DFT results

With r2SCAN+rVV10, we obtain for KCoClF3 (space group P4bm, no. 100) a formation energy of -2.21 eV per atom.
Calculations on Cs3K2ThP3 (space group P-1, no. 2) with r2SCAN+rVV10 yield a formation energy of -0.71 eV per atom.
With DFT-r2SCAN, we obtain for MgZr2C (space group P6_3/mmc, no. 194) a formation energy of -0.53 eV per atom.
Experiment gives BaSiF6 (R-3m) a formation enthalpy of -2894 kJ/mol (298 K). Calculations on BaSiF6 (space group R-3m) with DFT-r2SCAN yield a formation energy of -3.84 eV per atom.
With r2SCAN+rVV10, we obtain for Mg3ZnTe4 (space group I-42m, no. 121) a formation energy of -0.89 eV per atom.
With vdW-DF3-opt2, we obtain for InOI (space group Cmcm) a formation energy of -1.13 eV per atom.
Measurements on PtTe2 (P-3m1) find a formation enthalpy of -81 kJ/mol (powder, 298.15 K, calorimetry). Calculations on moncheite (platinum ditelluride) with r2SCAN+rVV10 yield a formation energy of -0.43 eV per atom.
With r2SCAN+rVV10, we obtain for RbCaAs (space group P4/nmm) a formation energy of -1.04 eV per atom.
With DFT-r2SCAN, we obtain for Cu2BeGeS4 (space group I-42m) a formation energy of -0.59 eV per atom.
Calculations on CaAlGe (space group P6_3/mmc, no. 194) with DFT-r2SCAN yield a formation energy of -0.55 eV per atom.
With DFT-r2SCAN, we obtain for Os2Pd2Be3 (space group I4/mmm, no. 139) a formation energy of -0.38 eV per atom.
With DFT-r2SCAN, we obtain for ZrHg3 (space group Pm-3m) a formation energy of -0.12 eV per atom.
With DFT-r2SCAN, we obtain for BeSiN2 (space group Pmc21) a formation energy of -1.40 eV per atom.
Calculations on AgPt(CN)3 (space group Cc, no. 9) with DFT-r2SCAN yield a formation energy of 0.29 eV per atom.
In the lab, B2O3 (phase not stated) shows a formation enthalpy of -1273.5 kJ/mol (298.15 K). Calculations on β-B2O3 (space group Cmc21) with DFT-r2SCAN yield a formation energy of -2.53 eV per atom.
With r2SCAN+rVV10, we obtain for KZnAs (space group P6_3/mmc, no. 194) a formation energy of -0.59 eV per atom.
Calculations on Ag2ZnTiS4 (space group I-4, no. 82) with r2SCAN+rVV10 yield a formation energy of -0.81 eV per atom.
Calculations on Cs2NaSc3Hf2S10 (space group Cm) with r2SCAN+rVV10 yield a formation energy of -1.96 eV per atom.
With DFT-r2SCAN, we obtain for AgTeS (space group P2/m) a formation energy of -0.01 eV per atom.
Calculations on LiSc2O3 (space group C2/m, no. 12) with DFT-r2SCAN yield a formation energy of -3.18 eV per atom.
With DFT-r2SCAN, we obtain for TaNbSn (space group Pnma) a formation energy of -0.10 eV per atom.
With DFT-r2SCAN, we obtain for MnPd2As (space group Fm-3m, no. 225) a formation energy of -0.35 eV per atom.
Calculations on Li7F (space group R-3m, no. 166) with r2SCAN+rVV10 yield a formation energy of -0.76 eV per atom.
With r2SCAN+rVV10, we obtain for sodium hexachloroniobate(V) (space group R3, no. 146) a formation energy of -1.71 eV per atom.